Li3Cr3TiO8 in R-3m was studied in r2SCAN+U, where its density equals 4.10 g/cm³ and its energy above competing phases equals 45 meV/atom.
Within r2SCAN+rVV10, the (110) K2MgTe2 surface in No. 72 is found to have a surface energy of 0.30 J/m².
the (100) ScHf3N4 surface in No. 221 was studied in the study of adsorption in HSE06+D4 (starting from r2SCAN's structures) (remark: on one of two sides that nearly tie), where its adsorption energy of H by HSE06+D4 equals -0.78 eV.
A dilute Ga solute in CoNi3Si8 in Pm-3m was studied in DFT (r2SCAN), where its heat of solution of Ga equals -0.28 eV, its heat of solution of Ga at saturation equals -0.11 eV, its change of volume by one atom of Ga equals 2.3 Å³ and its excess of the heat at saturation over that from the element equals 0.17 eV.
L12 Ni3Si (face: (1 0 0)) was studied in DFT (r2SCAN), where its surface energy of the lowest termination of (100) equals 2.43 J/m² and its work function of the lowest termination of (100) equals 4.50 eV.
Within r2SCANh, V2SiO5 in No. 2 (remark: the magnetic order is undecided) is found to have a net magnetic moment of 0.00 μB per atom.
Within the study of adsorption in HSE06 (starting from r2SCAN's structures), the (131) surface of HfTi5N6 in C2/m is found to have an adsorption energy of H by HSE06 of -0.32 eV, an adsorption energy of Cl by HSE06 of -2.32 eV and an adsorption energy of H less that of Cl by HSE06 of 2.00 eV.
Ba3WN4 in No. 61 was studied in DFT (r2SCAN), where its volume equals 21.7 Å³ per atom.
the (010) SrNb2O6 surface in No. 60 was studied in DFT (r2SCAN), where its surface energy equals 0.83 J/m².
Within hybrid DFT (HSE06), Bi2Sn3Te2S4 in No. 166 is found to have a calculated least direct gap of 0.26 eV.
Within DFT (r2SCAN), the (001) inverse spinel FeGa2O4 surface in No. 74 is found to have a surface energy of 1.11 J/m².
Th2PI2 in P-3m1 was studied in r2SCAN+D4, where its elongation of the equilibrium shape equals 1, its flatness of the equilibrium shape equals 7.59, its share of the equilibrium shape on its main form of face equals 79 % and its formation energy of a 5 nm particle equals -1.422 eV per atom.
Within r2SCAN+rVV10, CuZnGaSe3 in Cm is found to have a density of 5.52 g/cm³, an energy above competing phases of 15 meV/atom and a cohesive energy of 3.46 eV/atom.
Within hybrid DFT (HSE06), Ba2ZnWO6 in No. 225 is found to have a calculated least direct gap of 4.64 eV, a density of 7.69 g/cm³ and an energy above competing phases of -4 meV/atom.
DyMn6Sn6 in No. 191 was studied in DFT (r2SCAN) (remark: 4f moments left out; the magnetic order is undecided), where its largest atomic moment equals 3.65 μB, its magnetisation equals 0.00 T, its size of the spin polarisation at Fermi level equals 0.00 % and its lead of parallel spins over the best other order equals -1 meV per magnetic atom. Experimentally, it has an ordered moment of 9.97 μB (for Dy, quoted experimental value) and a saturation moment per atom of 0.2385 μB (4.2 K, high-field free-powder magnetisation).
Within DFT (r2SCAN), the (111) surface of Cu6MgO8 in Fm-3m is found to have an adsorption energy of H by r2SCAN of -1.64 eV, an adsorption energy of CH3 by r2SCAN of -0.35 eV and an adsorption energy of H less that of CH3 by r2SCAN of -1.30 eV.
Within DFT (r2SCAN), the B interstitial (B_{i}) in Zr5NbC6 in No. 12 is found to have a change of the cell's net moment with one B atom added of 0.00 μB.
the (112) SmTiPt6 surface in No. 123 was studied in DFT (r2SCAN), where its work function equals 4.71 eV.
Within DFT (r2SCAN), PrCuAl2 in R-3m is found to have a density of 5.61 g/cm³, an energy above competing phases of 26 meV/atom and a states at Fermi level of 0.51 per eV per atom.
Within an optimally tuned hybrid (PBE-based), Tl2Cu2Zr3Se8 in No. 12 is found to have a tuned share of exact exchange at short range of 28.6 % and a spread of the Wannier function that it's tuned on of 2.85 Å².
Within the study of adsorption in HSE06 (starting from r2SCAN's structures), the (11-1) HgCdO2 surface in No. 12 (remark: at this coverage) is found to have an adsorption energy of H by HSE06 of -0.17 eV.
MoNi5 in No. 189 was studied in DFT (r2SCAN), where its shear modulus equals 79 GPa and its Young's modulus equals 213 GPa.
Within DFT (r2SCAN), trigonal Cs3Sb2Br9 is found to have a calculated band gap of 2.14 eV. Measurements on Cs3Sb2Br9 (P-3m1) find an optical gap of 2.5 eV (layered vacancy-ordered perovskite, powder, UV-vis reflectance).
Within DFT (r2SCAN), the (111) PdCu5Ga2 surface in No. 115 is found to have a work function of 4.62 eV.